Computed values

Q: What does r2SCAN+rVV10 give for the radium platinum iodide Ra2PtI2 (Pnma)?
A: The volume per atom is 40.7 Å3/atom.

Q: What does r2SCAN+U give for the lithium chromium chloride Li5CrCl8 (Cmmm)?
A: The volume per atom is 19.0 Å3/atom.

Q: What does HSE06 give for the nickel chloride NiCl2 (R-3m)?
A: The volume per atom is 23.4 Å3/atom.
Measurements on it find a volume of 20.31 Å³/atom (diffraction).

Q: What does PBE give for Cs3K2NaSb2 (P3m1)?
A: The volume per atom is 48.0 Å3/atom.